First-principles data

PBEsol predicts that Sc3In2N5 (space group No. 71) ((100)-plane biaxial strain: -1.5%) (remark: doubtful) has a direction-averaged optical dielectric constant of 9.748 and a static refractive index n(0) averaged over directions of 3.122.
PBEsol+U predicts that cubic strontium titanate (space group No. 221) ((111)-plane biaxial strain: -2.4%) has a direction-averaged optical dielectric constant of 5.786, a static refractive index n(0) averaged over directions of 2.405 and an optical anisotropy Δn (ne − no) of 0.031. In the lab, unstrained SrTiO3 (Pm-3m) shows an electronic permittivity of 6.2 (square of refractive index). In the lab, unstrained SrTiO3 (cubic perovskite, Pm-3m) shows a refractive index of 2.38 (single crystal, n0). In the lab, unstrained SrTiO3 (phase not stated) shows a size of the birefringence of 0.001 (single crystal, 99% 18O-substituted, ferroelectric, approximate low-temperature maximum, zero field, rotating analyzer).
PBEsol predicts that zinc-blende aluminum arsenide (space group No. 216) has a direction-averaged optical dielectric constant of 9.516, a static refractive index n(0) averaged over directions of 3.085 and an optical anisotropy Δn (ne − no) of 0.000. When it is measured, the electronic permittivity is 8.16 and the refractive index is 3.1 (zincblende, 300 K).
PBEsol gives CsKCa2Bi2 (space group P4mm) (remark: doubtful) a direction-averaged optical dielectric constant of 7.222 and a static refractive index n(0) averaged over directions of 2.687.
PBEsol gives zinc-blende cadmium sulfide (remark: doubtful) a direction-averaged optical dielectric constant of 6.479 and a static refractive index n(0) averaged over directions of 2.546. In the lab, it shows an electronic permittivity of 5.27 (zincblende) and a refractive index of 2.5 (hawleyite, at 589 nm).
PBEsol gives Al6As5Sb (space group No. 156) (remark: doubtful) a direction-averaged optical dielectric constant of 10.04 and a static refractive index n(0) averaged over directions of 3.169.
PBEsol predicts that zinc-blende aluminum phosphide has a direction-averaged optical dielectric constant of 8.303, a static refractive index n(0) averaged over directions of 2.881 and an optical anisotropy Δn (ne − no) of 0.000. Measurements on AlP (F-43m) find an electronic permittivity of 7.5 (300 K) and a refractive index of 2.99 (zinc-blende, at 500 nm).
PBEsol predicts that Tl3AsSe3 (space group R3m) (+2.25% uniaxial strain along [1-100]) (remark: doubtful) has a direction-averaged optical dielectric constant of 14.40 and a static refractive index n(0) averaged over directions of 3.795. As measured, unstrained Tl3AsSe3 (R3m) has a refractive index of 3.15 (single crystal, at 3390 nm, light polarisation listed as perpendicular, [100] acoustic wave).
HLE16 gives C6Cl4BrNO (space group P21) (remark: doubtful) a direction-averaged optical dielectric constant of 2.873 and a static refractive index n(0) averaged over directions of 1.695.
AK13 gives BaSrCa2As2O (space group No. 107) a direction-averaged optical dielectric constant of 6.286 and a static refractive index n(0) averaged over directions of 2.507.
PBEsol predicts that RbScTe2 (space group P63/mmc) (remark: doubtful) has a direction-averaged optical dielectric constant of 8.480 and a static refractive index n(0) averaged over directions of 2.912.
EV93 gives K2AgAuSe2 (space group C2/m) a direction-averaged optical dielectric constant of 4.493 and a static refractive index n(0) averaged over directions of 2.120.
PBEsol gives NaIn2Br3 (space group No. 12) (ordered, space group C2, 50% unlike pairs) (remark: doubtful: it relaxed to a cell whose proportions differ from the given one's by over 8%) a direction-averaged optical dielectric constant of 5.342 and a static refractive index n(0) averaged over directions of 2.311.
PBEsol predicts that Cd3ZnS4 (space group P-43m) (remark: doubtful) has a direction-averaged optical dielectric constant of 6.369 and a static refractive index n(0) averaged over directions of 2.524.
N12 gives GaNbF8 (space group No. 65) a direction-averaged optical dielectric constant of 2.433 and a static refractive index n(0) averaged over directions of 1.560.
PBEsol predicts that YSc4InN6 (space group No. 156) (remark: doubtful) has a direction-averaged optical dielectric constant of 10.91 and a static refractive index n(0) averaged over directions of 3.303.
GAM gives MgCd2ZnSe4 (space group P-42m) (remark: doubtful) a direction-averaged optical dielectric constant of 6.514 and a static refractive index n(0) averaged over directions of 2.552.
PBEsol gives CdPb2SnS4 (space group No. 12) (remark: doubtful) a direction-averaged optical dielectric constant of 18.28 and a static refractive index n(0) averaged over directions of 4.275.
LDA predicts that Cs3Cl2Br (space group P-6m2) (+1.6% uniaxial strain along [0001]) has a direction-averaged optical dielectric constant of 2.610, a static refractive index n(0) averaged over directions of 1.615 and an optical anisotropy Δn (ne − no) of 0.040.
PBEsol predicts that Sr2Ag2SeTeF2 (space group No. 8) (remark: doubtful) has a direction-averaged optical dielectric constant of 6.294 and a static refractive index n(0) averaged over directions of 2.509.
EV93 gives Au2SiSe3 (space group Cmc21) a direction-averaged optical dielectric constant of 6.415 and a static refractive index n(0) averaged over directions of 2.533.
PBEsol gives BaAlGeH (space group No. 156) (+0.5% [0001] uniaxial strain) (remark: doubtful) a direction-averaged optical dielectric constant of 15.28 and a static refractive index n(0) averaged over directions of 3.908.
PBEsol gives NaCaIrH6 (space group P4/nmm) a direction-averaged optical dielectric constant of 3.932, a static refractive index n(0) averaged over directions of 1.983 and an optical anisotropy Δn (ne − no) of -0.045.
LDA predicts that LiGeBiTe3 (space group No. 156) (remark: doubtful) has a direction-averaged optical dielectric constant of 26.54 and a static refractive index n(0) averaged over directions of 5.151.
PBEsol predicts that Hf2PtNiSi2 (space group No. 160) (remark: doubtful) has a direction-averaged optical dielectric constant of 17.63 and a static refractive index n(0) averaged over directions of 4.199.
PBEsol predicts that Cs3RbOCl2 (space group Immm) (remark: doubtful) has a direction-averaged optical dielectric constant of 2.801 and a static refractive index n(0) averaged over directions of 1.674.
PBEsol predicts that half-Heusler ZrPdPb (remark: doubtful) has a direction-averaged optical dielectric constant of 22.24 and a static refractive index n(0) averaged over directions of 4.716.
PBEsol predicts that Sr2AsF (space group No. 166) (remark: doubtful) has a direction-averaged optical dielectric constant of 6.511 and a static refractive index n(0) averaged over directions of 2.552.
PBEsol gives PdSnF6 (space group No. 166) (remark: doubtful) a direction-averaged optical dielectric constant of 4.932 and a static refractive index n(0) averaged over directions of 2.221.
PBEsol predicts that rutile titanium dioxide has a direction-averaged optical dielectric constant of 7.957 and a static refractive index n(0) averaged over directions of 2.821. Measurements on TiO2 (P42/mnm) find an electronic permittivity of 7.33 (rutile, low temperature) and a refractive index of 2.58 (rutile, single crystal, at 633 nm).
PBEsol gives CsMg4PAs2 (space group No. 123) (remark: doubtful) a direction-averaged optical dielectric constant of 7.501 and a static refractive index n(0) averaged over directions of 2.739.
PBEsol gives SrNb2S6 (space group P-31m) (remark: doubtful) a direction-averaged optical dielectric constant of 12.15 and a static refractive index n(0) averaged over directions of 3.486.